DFT results

rev-vdW-DF2 predicts that rhombohedral TaSe2H (space group #160) has a cell volume per atom of 17.0 Å^3/atom.
optB88-vdW predicts that monoclinic La2S3 (space group #15) has a cell volume per atom of 31.3 Å^3/atom. Measurements on La2S3 (Pnma) find a volume of 25.78 Å³/atom (diffraction).